{"formula": "GaLaPt2", "sg": "No. 166", "xc": "vdW-DF2", "volume [Å³ per atom]": 23.2}
{"formula": "Ta2Al", "sg": "P63/mmc", "measured": "Ta2Al (P42/mnm): density 12.774 g/cm³ (X-ray)", "xc": "DFT (r2SCAN)", "density [g/cm³]": 12.67, "mean distance to the nearest neighbour [Å]": 2.697, "lattice constant a [Å]": 4.639, "lattice constant c [Å]": 5.469, "mean distance from the Ta site to its first shell of neighbours [Å]": 2.924}
{"formula": "CNRb", "sg": "No. 59", "xc": "vdW-DF-cx", "lowest optical phonon at the zone centre (negative if imaginary) [cm⁻¹]": 38.99}
{"formula": "zinc-blende GaAs", "sg": "F-43m", "case": "+2.4% uniaxial strain along [111]", "xc": "PET-OMat-S+D3(BJ) (machine-learned potential)", "energy relative to the unstrained cell [meV/atom]": 5.006, "uniaxial stress, positive in tension [GPa]": 2.893}
{"formula": "AlIn4Sb5", "sg": "No. 160", "xc": "DFT (r2SCAN)", "formation energy [eV per atom]": -0.24}
{"formula": "GeNi3Si2", "sg": "P4mm", "xc": "MS2", "volume [Å³ per atom]": 12.5}
{"formula": "Ba2La2O2SSe2", "sg": "No. 12", "xc": "DFT (PBEsol)", "transverse speed of sound in a polycrystal [km/s]": 2.100, "elastic Debye temperature [K]": 235.1}
{"formula": "TaSi2C3", "sg": "Imm2", "xc": "hybrid DFT (HSE06)", "formation energy [eV per atom]": 0.07}
{"formula": "1T-SiTe2", "xc": "HSEsol+SOC", "computed band gap [eV]": 0.00}
{"formula": "In2SnSrZn", "sg": "No. 107", "xc": "DFT (PBEsol)", "remark": "doubtful", "resistivity times mean free path, ρλ (mean over directions) [10⁻¹⁶ Ω m²]": 28.26, "resistivity times mean free path, ρλ (in the basal plane) [10⁻¹⁶ Ω m²]": 23.49, "resistivity times mean free path, ρλ (along c) [10⁻¹⁶ Ω m²]": 47.54}
{"formula": "CrGe2", "sg": "No. 180", "xc": "DFT (LDA)", "computed smallest direct gap [eV]": 0.230}
{"formula": "Ba2AlSi3", "sg": "Imm2", "case": "on the lattice of Ca2AlSi3", "xc": "DFT (r2SCAN)", "mean distance to the nearest neighbour [Å]": 2.614, "mean distance from the Ba site to its 12 nearest neighbours [Å]": 3.197}
{"formula": "stannite-type Cu2HgSnTe4", "measured": "thermal conductivity 1.1 W/(m K) (295 K, less the electrons' part, lattice part)", "xc": "DFT (PBEsol)", "lowest optical phonon at the zone centre (negative if imaginary) [cm⁻¹]": 36.17, "lattice thermal conductivity along the c axis at 300 K [W/(m K)]": 2.516}
{"formula": "KNi2Se2", "sg": "No. 139", "case": "12 GPa", "measured": "KNi2Se2 (I4/mmm) at ambient pressure: volume 20.49 Å³/atom (diffraction)", "xc": "DFT (PBEsol)", "volume [Å³ per atom]": 16.2}
{"formula": "RbZn2BO3Cl2", "sg": "R32", "xc": "r2SCAN+D4", "hole mass (harmonic mean over directions) [m_e]": 1.988}
{"formula": "Au2Br3Cs6I", "sg": "No. 5", "xc": "DFT (PBEsol)", "remark": "doubtful", "hole mass (harmonic mean over directions) [m_e]": 1.515}
{"formula": "ZrMnCoGe", "sg": "F-43m", "xc": "DFT (PBEsol)", "remark": "without LO-TO splitting", "highest zone-center phonon frequency [cm⁻¹]": 247}
{"formula": "Ga2SSi", "sg": "No. 122", "xc": "DFT (LDA)", "computed band gap [eV]": 1.15}
{"formula": "AgAlSe3SiTe", "sg": "No. 1", "xc": "hybrid DFT (HSE06)", "remark": "doubtful: it includes the strain energy of another functional's geometry", "energy of mixing from AgAlSiTe4 and AgAlSiSe4 in the I-4 structure [meV/atom]": 9.063}
{"formula": "PtPdAgMg", "sg": "Pmmm", "xc": "DFT (r2SCAN)", "remark": "without LO-TO splitting", "highest zone-center phonon frequency [cm⁻¹]": 249}
{"formula": "Mg3Se5Zn2", "sg": "No. 166", "xc": "MS0", "volume [Å³ per atom]": 19.8}
{"formula": "Al4AsTe3", "sg": "I4/mmm", "xc": "HISS", "computed band gap [eV]": 0.00}
{"formula": "C2In2TaTi3", "sg": "No. 156", "xc": "hybrid DFT (HSE06)", "formation energy [eV per atom]": -0.77}
{"formula": "HfN3Sc2", "sg": "No. 71", "xc": "MACE-MPA-0 (machine-learned potential)", "bulk modulus [GPa]": 228}
{"formula": "BRu3Ti", "sg": "No. 221", "xc": "DFT (PBEsol)", "formation energy [eV per atom]": -0.30}
{"formula": "W2AlRh", "sg": "Pmm2", "xc": "PET-OMat-S (machine-learned potential)", "lowest optical phonon at the zone centre (negative if imaginary) [cm⁻¹]": -41.50}
{"formula": "O4Sr", "sg": "No. 15", "xc": "DFT (PBEsol)", "volume [Å³ per atom]": 12.1}
{"formula": "FeAs2", "sg": "Pnnm", "measured": "band gap 0.2 eV (marcasite)", "xc": "hybrid DFT (HSE06)", "remark": "doubtful: the k-points may have missed a band edge, or a crossing of bands", "computed band gap [eV]": 1.29}
{"formula": "Pt2CuGa", "sg": "Pmmm", "xc": "hybrid DFT (HSE06)", "bulk modulus [GPa]": 204}
{"formula": "BaCaF6Sr", "sg": "No. 44", "xc": "evGW0@r2SCAN", "computed band gap [eV]": 10.47}
{"formula": "CaO2", "sg": "Immm", "case": "-2.25% biaxial strain in the (100) plane, other dimensions held", "xc": "DFT (r2SCAN)", "mean distance to the nearest neighbour [Å]": 1.785, "shortest distance from O to its first shell of neighbours [Å]": 1.498, "longest distance from O to its first shell of neighbours [Å]": 1.498}
{"formula": "B1 OZn", "case": "uniaxial strain ∥ [001]: +1.5%", "measured": "unstrained OZn (wurtzite, P63mc): band gap 3.35 eV (300 K, direct)", "xc": "mBJ", "computed smallest direct gap [eV]": 4.269}